We ran r2SCAN+rVV10 on Ag1 Bi7 Ge8 Te20 [P1] and found that its ρ is 7.11 g/cm^3, its energy relative to competing phases is 57 meV atom⁻¹, its atomization energy per atom is 3.00 eV atom⁻¹ and its electronic density of states at the Fermi level N(EF) is 0.41 per eV per atom.
We ran r2SCAN on an O_i center in C6 Fe1 Mn2 N6 [P-31m] and found that its ΔV on adding one O atom is 12.3 Å³ and its M_tot(host cell + one O atom) − M_tot(host cell) is 0.00 Bohr magnetons.
When AgInTeSe [I212121] is calculated with the study of doping limits (r2SCAN+rVV10, against HSE06's band edges), the depth of the n-type pinning level below the bottom of the conduction band is 0.04 eV and the Fermi-level limit for hole doping, measured upward from the top of the valence band is 0.08 eV.
We ran r2SCAN on Hg3 Sn2 Sr3 [Cmcm] and found that its bulk modulus K is 40 GPa.
When the (010) surface plane of Cd1 S1 Se4 Zn4 [Imm2] is calculated with band alignment in G0W0 (on r2SCAN's bands), the IP (G0W0) is 6.97 eV and the EA (G0W0, most stable surface) is 4.35 eV.
When As on S's site in MgHg2S3 [Imm2] is calculated with the study of a defect (r2SCAN+rVV10, against HSE06's band edges), the defect formation energy E_f (EF at midgap, most favorable chemical potentials) is 1.41 eV.
We ran r2SCAN on La1 Ru1 Sn2 [Cmcm] and found that its net spin moment is 0.00 μ_B/atom.
We ran HSE06 on N2 Sc3 Tl1 [P6_3/mmc] and found that its calculated electronic band gap is 0.00 eV.
We ran r2SCAN, from the Fermi surface on β1-Ni3Si and found that its mean plasma frequency is 1.96 eV.
When the (11-26) surface plane of Ba1 Gd1 O2 [R-3m] is calculated with r2SCAN, the γ_surf is 0.56 J/m².
We ran r2SCAN on RbGa7 [R-3m] and found that its V/N is 22.5 A^3/atom. In the lab, it shows a volume of 22.46 Å³/atom (diffraction).
When Ge1 Mg56 N48 Si7 [F222] is calculated with r2SCAN, the ΔEf is -0.94 eV atom⁻¹.
We ran r2SCAN on Hf1 Mg1 N2 [R-3m] and found that its calculated Eg^dir is 2.77 eV.
We ran r2SCAN on Ge2 La1 Mn1 [P2_1/m] and found that its bulk modulus K is 71 GPa.
When Ag32 Hf1 Sc31 [Im-3m] is calculated with r2SCAN, the net spin moment is 0.00 μ_B/atom.
We ran r2SCAN+rVV10 on Hf1 N6 Y5 [C2/m] and found that its net spin moment is 0.00 μ_B/atom.
When Mg8Hg8Si16BiAs31 [P1] is calculated with r2SCANh, the V/N is 23.8 A^3/atom.
We ran r2SCAN on B6 Co21 Ge2 [Fm-3m] and found that its crystal elongation from the Wulff construction is 1, its flatness of the equilibrium crystal habit is 1, its average surface energy of the equilibrium crystal shape is 2.271 J/m², its formation energy of a 5-nanometer particle is 0.066 eV atom⁻¹ and its equilibrium crystal shape (ECS) sphericity Ψ is 0.95.
When the (210) surface of Ca2InPN4 [Pmn21] is calculated with LDA, the γ_surf is 1.08 J/m².
When orthorhombic Ba2In2O5 is calculated with derived from a search for surface states (r2SCAN) (remark: may differ on a face or cut of like energy), the surface-to-bulk band gap ratio (semilocal DFT) is 94 %.
When Cs2 Pb1 Te3 [Pnma] is calculated with r2SCAN+rVV10, the ΔEf is -0.85 eV atom⁻¹.
When the (010) surface plane of Fe1 S1 Sb1 [P2_1/c] (no spin) is calculated with r2SCAN+rVV10, the γ_surf is 1.29 J/m².
When Mg [Fm-3m] is calculated with r2SCAN+rVV10, the net spin moment is 0.00 μ_B/atom.
We ran r2SCAN on Al6C3N2 [R-3m] and found that its modulus of rigidity (G) is 119 GPa and its elastic modulus is 292 GPa.
When Ba3 Fe2 O6 [R-3] is calculated with r2SCAN+U, the modulus of rigidity (G) is 32 GPa and the elastic modulus is 86 GPa.
We ran r2SCAN on the (010) surface plane of Sc2 Si4 Ti3 [Pnma] and found that its electron work function is 4.86 eV.
When a Ni_i center in Al2 C1 Te1 [I-42d] is calculated with r2SCAN, against HSE06's band edges, the donor ionisation energy (EC − ED) is 0.57 eV and the ionization energy of the deepest defect level, measured from the nearer band edge is 0.57 eV.
When the (11-1) surface plane of Mn1 O4 Pd1 [P2_1/c] is calculated with r2SCAN, the ΔE_ads (molecularly adsorbed H2O, this calculation's functional) is -1.18 eV.
We ran r2SCAN on Ag1 In1 Se3 Zn1 [C222_1] and found that its ρ is 5.55 g/cm^3, its energy relative to competing phases is 16 meV atom⁻¹ and its atomization energy per atom is 3.01 eV atom⁻¹.
We ran r2SCAN on Zr26IrP27 [Fm-3m] and found that its bulk modulus K is 142 GPa.
When Cd1 Mg1 O2 [P3m1] is calculated with HSE06, the calculated electronic band gap is 2.26 eV.
When a Ni_Al center in Al4 O11 Y4 [P1] is calculated with the study of a defect (r2SCAN, along one configuration coordinate), the FWHM of the defect emission band at 300 K is 0.66 eV and the defect Huang-Rhys factor S is 32.0.